Computed values

Crystal  Symmetry  Case  Method  Remark  Result  experiment
HfPd2  P6/mmm  -  DFT-PBEsol  -  lowest optical phonon at the zone centre (negative if imaginary) -64.94 cm⁻¹  -
Nb2Fe  P-3m1  -  HSE12s  -  theoretical band gap 0.00 eV  -
LaAgZn2  R-3m  -  DFT-PBEsol  -  lowest optical phonon at the zone centre (negative if imaginary) 60.46 cm⁻¹  -
AlBN2  Pmn2_1  -1% biaxial strain in the (001) plane  PET-MAD-S 1.6+D3(BJ) (machine-learned potential)  -  mean lattice thermal conductivity at 300 K 86.61 W/(m K); mean lattice thermal conductivity at 300 K with a single isotope of each element 88.58 W/(m K)  -
La4Y4Bi3Sb  I4mm  -  DFT (r2SCAN)  -  density 7.082 g/cm³; mean distance to the nearest neighbour 3.334 Å; lattice constant a 6.593 Å; lattice constant c 17.91 Å; mean distance from Bi to its 9 nearest neighbours 3.372 Å; mean distance from Sb to its 9 nearest neighbours 3.351 Å  -
AgInSTe  Cc  -  hybrid DFT (HSE06)  -  lattice constant a 8.792 Å; lattice constant b 8.811 Å; lattice constant c 7.359 Å; density 5.446 g/cm³; mean distance to the nearest neighbour 2.588 Å; β of the conventional cell 125.1 °  -
wurtzite gallium(III) nitride  P6_3mc  +2% biaxial strain in the (10-10) plane  PET-MAD-S 1.6 (machine-learned potential)  -  lowest optical phonon at the zone centre (negative if imaginary) 141.0 cm⁻¹  -
NiAs-type magnesium selenide  -  -  HSE06+BSE  -  refractive index at 589 nm with excitons 2.794  MgSe (halite type, Fm-3m): refractive index = 2.48 (at 589 nm)
Y3AgAl3Si2  P-62m  -  hybrid DFT (HSE06)  -  volume 19.9 Å³ per atom  -
LiKAl2S4  I-4  -  PET-MAD-S 1.6 (machine-learned potential)  -  bulk modulus 36 GPa  -
BaMgO2  P4/nmm  -  DFT-PBEsol  doubtful  hole mass (harmonic mean over directions) 1.494 m_e  -
sulphur trioxide  P2_1/c  +3% biaxial strain in the (010) plane, other dimensions held  HSE06+D3(BJ)  -  theoretical smallest direct gap 7.841 eV  -
rock-salt GeSe  Fm-3m  -  rVV10  doubtful  volume 23.6 Å³ per atom  GeSe (Pnma): volume = 22.57 Å³/atom (diffraction)
La3Bi6Sb2As  C2/m  -  DFT-PBEsol  -  bulk modulus 61 GPa  -
In4AlAs3Sb2  R3m  +1.5% biaxial strain in the (0001) plane, other dimensions held  r2SCAN+rVV10+SOC  -  density of states within about 0.2 eV of the Fermi level 0.020 states/eV per atom  -
CsKWO2F4  Cm  -1.5% biaxial strain in the (001) plane  DFT-PBEsol  -  energy relative to the unstrained cell 1.022 meV/atom; mean in-plane stress, positive in tension -0.604 GPa  -